With PBEsol+DMFT, we obtain for cubic MnCoCuAl [F-43m, #216] a computed Eg of 0.00 eV.

Calculations on Se substituting for Sb (site 4 of 7) in InGa5AlSb7 [Cm] (1 in 21) with DFT (LDA) (remark: doubtful: it includes the strain energy of another functional's geometry) yield a substitution energy of -0.07 eV.

Calculations on cubic ordered Sc0.25Ga0.75N [P-43m, #215] with DFT-HSE06 yield an optical absorption threshold at 10 per micron of 4.525 eV, an optical reflectivity at a wavelength of 589 nm of 15.56 %, a refractive index at 589 nm of 2.303, an imaginary part of the refractive index at 589 nm of 0.000, a refractive index at 193 nm of 3.281 and an imaginary part of the refractive index at 193 nm of 1.056.

With DFT-r2SCAN, we obtain for a neutral carbon-site vacancy (site 2 of 3) in monoclinic GeSi5C5Sn [P2, #3] (24-atom cell) a mean outward relaxation of the nearest neighbours around the defect of -0.003 angstrom and a maximum atomic displacement in the host lattice of 0.359 angstrom.

With DFT-PBEsol, we obtain for a (11-20) slab of GdPtP (about 10 Å thick, with Y for the outermost Gd) an average nearest-neighbor distance of 2.544 angstrom, a thickness d from the bottommost to the topmost atom of 8.452 angstrom and a separation between a replacement atom and the closest atom in the rest of the thin film of 2.911 angstrom.

With DFT-PBEsol, we obtain for a neutral mercury-on-magnesium antisite in tetragonal ordered Mg0.25Cd0.5Hg0.25Te [I-42m, #121] (40-atom cell, from the pure elements) an E_form of 1.34 eV.

With PET-OMat-S (machine-learned potential), we obtain for a neutral Au vacancy (4-fold site) in SrAu6Ga4 [P-6m2] (33-atom cell, from the pure elements) an E_form of 0.66 eV.

With DFT-r2SCAN, we obtain for the (110) surface of Cs2Pd3S4 [Fmmm] (5.4 Å film) a surface energy γ of 0.69 J/m².

With DFT-r2SCAN, we obtain for a bismuth atom occupying a tellurium lattice site in a sheet of Ag2TeI6 (1 in 4) a workfunction of 6.13 eV.

With DFT (LDA), we obtain for the (11-20) surface plane of hexagonal ordered Ti2CS0.5Se0.5 [P-6m2, #187] (6.4 Å film) (remark: doubtful: it includes the strain energy of another functional's geometry) a surface energy γ of 2.54 J/m².

Calculations on a neutral titanium-site vacancy (next to 10 Pd and 2 Ti) in orthorhombic Ti3Pd5 [Ibam, #72] (32-atom cell) with DFT-HSE06 yield a mean density of states in a window of roughly ±0.4 eV centred on EF of 0.507 states/eV per atom.

Calculations on a silver atom occupying a tin lattice site (site 1 of 2) in monoclinic ordered Ba0.5Sr0.5SnSe2 [P2/m, #10] (1 in 8) with DFT-HSE06 yield a computed largest energy gap near the Fermi level of 1.611 eV and a computed gap between the highest occupied and lowest unoccupied levels of 0.000 eV.

Calculations on the (100) surface of BeAg2SnSe4 [I-4] (5.9 Å film) with DFT-r2SCAN yield a computed smallest direct gap of 0.528 eV.

Calculations on a magnesium atom occupying a strontium lattice site in monoclinic SrPtPd2As [C2/m, #12] (1 in 6) with HISS yield a mean density of states in a window of roughly ±0.4 eV centred on EF of 0.339 states/eV per atom.

Calculations on Rb2NaLiTe2 [P-4m2] with DFT-HSE06 yield a computed largest energy gap near the Fermi level of 2.916 eV and a computed gap between the highest occupied and lowest unoccupied levels of 2.916 eV.

With BEEF-vdW, we obtain for the (100) surface plane of tetragonal TiRuAgAl [I-4m2, #119] (7.5 Å film) a mean density of states in a window of roughly ±0.2 eV centred on EF of 0.580 states/eV per atom.

Calculations on monoclinic PdNiSn4 [P2_1/c, #14] with DFT-HSE06 (remark: doubtful: it includes the strain energy of another functional's geometry) yield a ΔEf of -0.21 eV atom⁻¹.

With optB86b-vdW, we obtain for a lead atom occupying an indium lattice site in hexagonal Ni3InSn2 [P6/mmm, #191] (1 in 6) (remark: doubtful: it includes the strain energy of another functional's geometry) a substitution energy of 0.72 eV.

With DFT-r2SCAN, we obtain for a lead atom occupying a tin lattice site in pyrite-type tin dioxide [Pa-3, #205] (1 in 8) a unit cell dimension a of 5.133 angstrom, a mean distance between the dopant and its 6 nearest neighbours of 2.167 angstrom and a ΔV/V (per-atom volumes) of 1.898 %.

With DFT-r2SCAN, we obtain for CrZrTaC3 [Imm2] a mean density of states in a window of roughly ±0.4 eV centred on EF of 0.261 states/eV per atom, a spin polarization near EF of 37.88 % and a largest single-site spin moment (m_max) of 2.400 Bohr magnetons.

Calculations on the (100) surface plane of monoclinic YSc4AlN6 [C2/m, #12] (14.2 Å film) with mTASK yield an ionisation energy of 2.32 eV.

Calculations on the (10-10) surface plane of hexagonal Mg3RuPd2Sn3 [P-62m, #189] (19.7 Å film) with HISS (remark: doubtful) yield a mean density of states in a window of roughly ±0.2 eV centred on EF of 0.365 states/eV per atom.

With DFT-PBEsol, we obtain for monoclinic ordered ZnGeP1.5Sb0.5 [C2, #5] a computed Eg of 0.63 eV.

Calculations on a neutral lanthanum-site vacancy in tetragonal La2MnPt3As4 [P-4m2, #115] (30-atom cell) with DFT-PBEsol (remark: not the ground state) yield a mean density of states in a window of roughly ±0.4 eV centred on EF of 0.442 states/eV per atom, a spin polarization near EF of -16.78 %, a net spin magnetization integrated over the cell of 11.69 Bohr magnetons and a largest single-site spin moment (m_max) of 3.586 Bohr magnetons.

With MS-PBEl, we obtain for a neutral selenium interstitial in orthorhombic W2TiMoSe8 [Pmm2, #25] (24-atom cell) (remark: doubtful: the cells may differ in a second way, such as a distortion that only some of them made, so their differences needn't come from the stated change) a mean density of states in a window of roughly ±0.4 eV centred on EF of 0.341 states/eV per atom.

Calculations on a nitrogen atom occupying an oxygen lattice site (5-fold site) in orthorhombic cesium iodate [Pmn2_1, #31] (1 in 18) with B1WC yield a computed largest energy gap near the Fermi level of 2.191 eV, a computed gap between the highest occupied and lowest unoccupied levels of 2.191 eV, a net spin magnetization integrated over the cell of 1 Bohr magnetons and a largest single-site spin moment (m_max) of 0.581 Bohr magnetons. Experimentally, undoped CsIO3 (R3m) has a band gap of 4.2 eV (powder).

With vdW-DF3-opt2, we obtain for tetragonal Zr2TaRh [P4/mmm, #123] (remark: doubtful: it includes the strain energy of another functional's geometry) a ΔEf of -0.38 eV atom⁻¹.

Calculations on hexagonal Ti3Ta3GeSi2 [P-62m, #189] with DFT-HSE06 yield a stiffness matrix element C33 of 269.0 GPa, a stiffness matrix element C44 of 119.4 GPa, a frequency of the highest optical mode at Γ in the computed cell of 436.9 cm^-1, a Poisson's ratio (Voigt–Reuss–Hill average) of 0.280, a vL (polycrystal) of 5.829 km s⁻¹ and a polycrystalline transverse sound velocity of 3.224 km s⁻¹.

With DFT-HSE06, we obtain for rhombohedral TlCu2InCl6 [R-3, #148] a computed largest energy gap near the Fermi level of 2.907 eV and a computed gap between the highest occupied and lowest unoccupied levels of 2.907 eV.

Calculations on Gd substituting for Bi (6-fold site) in BiNbO4 [P-1] (1 in 4) with DD-r2SCANH yield a computed largest energy gap near the Fermi level of 4.065 eV, a computed gap between the highest occupied and lowest unoccupied levels of 4.065 eV, a net spin magnetization integrated over the cell of 7 Bohr magnetons and a largest single-site spin moment (m_max) of 6.939 Bohr magnetons. When undoped BiNbO4 (P-1) is measured, the band gap is 3.36 eV (powder, diffuse reflectance).

Calculations on Fe substituting for Pt in Pt2Sn3 [P63/mmc] (8.33% Fe) with DFT-r2SCAN (remark: doubtful: differences from other cells or methods may come from unequal k-meshes, smearings or other settings) yield a mean density of states in a window of roughly ±0.4 eV centred on EF of 0.296 states/eV per atom.

With DFT-PBEsol, we obtain for the (110) surface plane of cubic CaYAgAl [F-43m, #216] (5.1 Å film) a workfunction of 3.24 eV.